- tetragonal MgMnRu₄Ga₂ in P4/mmm, 2.5 GPa: PBEsol+DMFT largest long-lived d-shell local moment in the paramagnetic state 2.746 Bohr magnetons, largest instantaneous d-electron local moment 3.090 Bohr magnetons
- rhombohedral Mo₂TiZr₂N₅ in R3m: MACE-MPA-0 (machine-learned potential) elastic stiffness c44 115.4 GPa, Hill-averaged Poisson ratio 0.336, longitudinal sound velocity v_l (polycrystalline) 6.750 km s⁻¹, v_t (polycrystal) 3.352 km s⁻¹, Debye temperature (elastic) 502.9 K
- C4H5F3O3 in P-1, at 6 GPa: HSE06+D3 theoretical direct gap E_g,dir 6.768 eV, m_h* (harmonic average over directions) 1.990 m0
- GeSiO4 in I41md, -1.5% biaxial strain in the (001) plane: GW (G₀W₀@PBE) theoretical direct gap E_g,dir 5.925 eV
- C2CuN2Se2 in C2/m, at 1 GPa: DFT (LDA) volume 15.9 Å3/atom
- tetragonal LaMnSiN in P4/nmm, -3.6% axial strain in the [001] direction: hybrid DFT (HSE06) net magnetization 0.71 μ_B/atom
- tetragonal SnSb₃ in I4/mmm: SevenNet-0 (machine-learned potential) energy difference ΔE with respect to the R3̄m phase 22.18 meV per atom
- Pb5Hg2Se2Te5 in R3m: BEEF-vdW (remark: doubtful: it includes the strain energy of another functional's geometry) E_form -0.28 eV/atom
- orthorhombic LiSb₃O₄Br₂ in Amm2, lattice fixed to that of LiSb₃O₄Cl₂: DFT-PBEsol shear modulus (VRH average) 35.73 GPa, E_VRH 92.39 GPa, Hill-averaged Poisson ratio 0.293, longitudinal sound velocity v_l (polycrystalline) 4.463 km s⁻¹, v_t (polycrystal) 2.415 km s⁻¹
- tetragonal BaMgPb in P4/nmm: hybrid DFT (HSE06) theoretical band gap 0.00 eV
- monoclinic GaAl₄BP₆ in Cm, +2% axial strain in the [010] direction: GFN1-xTB (tight binding) volume 20.1 Å3/atom
- Sr2UPbO6 in Fm-3m: EV93 (remark: doubtful) m_h* (harmonic average over directions) 2.703 m0
- trigonal MgZn₅S₄Se₂ in P3m1, 2 GPa: BLYP m_h* (harmonic average over directions) 0.426 m0
- Zr2VW3 in P4/mmm: r2SCAN+SOC DOS within ~0.2 eV of E_F 1.298 states/eV per atom
- Co4InNi in P-6m2: vdW-DF net magnetization 1.17 μ_B/atom
- tetragonal Mn₂Pd₁₂BiSb in I4/mmm, NM calculation: DFT (r2SCAN) a-axis length 5.578 Å, lattice constant c 15.79 Å, density 11.61 g/cc, mean nearest-neighbour (NN) spacing 2.703 Å
- cubic C₄H₁₂Br₄FeAs in F4̄3m, 1 GPa: r2SCAN+D3(BJ) m_h* (harmonic average over directions) 0.979 m0, maximum local spin moment 3.844 Bohr magnetons
- monoclinic TiVO₄ in C2/m: DFT (r2SCAN) volume 11.7 Å3/atom
- RhCo2 in Fd-3m: DFT-PBEsol E_form 0.08 eV/atom
- rhombohedral Ti₂CoCuAl₄ in R3̄m, biaxially strained by +1% in the (112̄0) plane: SevenNet-l3i5 (machine-learned potential) volume 14.1 Å3/atom
- cubic Li₃AsO₄ in P4̄3n: LAK strong-absorption onset (α = 10 μm⁻¹) 6.005 eV, 589 nm reflectivity 6.712 %, 589 nm refractive index 1.699, imaginary part of the refractive index at 589 nm 0.000, 193 nm refractive index 2.056, imaginary part of the refractive index at 193 nm 0.264
- orthorhombic ordered Ta₀.₅Nb₀.₅W in Pmmm, biaxially strained by +3% in the (001) plane: SevenNet-0 (machine-learned potential) strain energy per atom 20.07 meV per atom, ⟨σ_∥⟩ (tension positive) 6.131 GPa
- ScPd6Bi in P4/mmm: SevenNet-l3i5 (machine-learned potential) E_form -0.54 eV/atom
- CaGa2Te4 in P-42m: DFT (r2SCAN) density 4.429 g/cc, mean nearest-neighbour (NN) spacing 2.707 Å, a-axis length 5.986 Å, lattice constant c 7.220 Å, mean Ca-site bond distance (CN = 4) 3.049 Å
- orthorhombic ordered ZnSe₀.₅S₀.₅ in Pmc2₁: DFT-PBEsol effective mass of electrons 0.13 m0
- BaCaNH in P63mc: DD-r2SCANH theoretical direct gap E_g,dir 3.051 eV, median of the optical transition energies 6.021 eV
- orthorhombic YAg in Cmcm: RPA@r2SCAN E_form -0.30 eV/atom [experiment: YAg (Pm-3m): formation enthalpy = -53.6 kJ/mol]
- Ir2RhAl4 in R-3m: N12 volume 14.5 Å3/atom
- MnPd7 in Cmmm: DFT-PBEsol DOS within ~0.2 eV of E_F 1.546 states/eV per atom, spin polarisation near the Fermi level 9.10 %, maximum local spin moment 3.811 Bohr magnetons, spin-orbit-induced magnetic anisotropy energy (positive for an easy axis) -0.007 meV per atom, MAE per unit volume (positive for easy-axis anisotropy) -0.075 MJ/m³, M_orb for the most magnetic atomic species 0.014 Bohr magnetons
- orthorhombic MgCd₂Te₃ in C222, C222 chemical order, 27% hetero-pairs: DFT-PBEsol volume 30.0 Å3/atom
- rhombohedral ordered Sn₀.₅Si₁.₅O₃ in R3: DFT (LDA) (remark: doubtful: it includes the strain energy of another functional's geometry) E_form -2.00 eV/atom
- Hf2V3Fe in R-3m: DFT (r2SCAN) DOS within ~0.2 eV of E_F 0.941 states/eV per atom